- ferroelectric sodium nitrite: r2SCAN meta-GGA volume per atom 13 Å^3/atom [lab value: volume = 13.92 Å³/atom (diffraction)]
- orthorhombic HfZrP [Pnma]: r2SCAN meta-GGA volume per atom 18 Å^3/atom